crystal & space group & method & mean atomic volume [Å3/atom] & experimental value \\
\hline
Magnéli phase Ti4O7 & - & optB88-vdW & 10.6 & volume 10.60 Å³/atom (diffraction) \\
D022 TaAl3 & - & MS2 & 15.6 & volume 15.75 Å³/atom (293 K, diffraction) \\
Na2Zn3(SeO3)4 & C2/c & vdW-DF3-opt2 & 14.1 & volume 14.16 Å³/atom (293 K, diffraction) \\
Ni2TiAl & Fm-3m & revPBE & 13.1 & - \\
nantokite (CuCl) & - & revPBE & 20.9 & volume 19.90 Å³/atom (diffraction) \\
calciotantite (CaTa4O11) & - & rev-vdW-DF2 & 13.0 & volume 12.81 Å³/atom (diffraction) \\
C14 NbMn2 & - & PET-OMATPES (a learned potential that was trained on r2SCAN), at its own relaxed structure and not DFT's & 14.8 & - \\
ZrCl3 & P6_3/mcm & BEEF-vdW & 29.4 & ZrCl3 (C2/m): volume 40.84 Å³/atom (diffraction) \\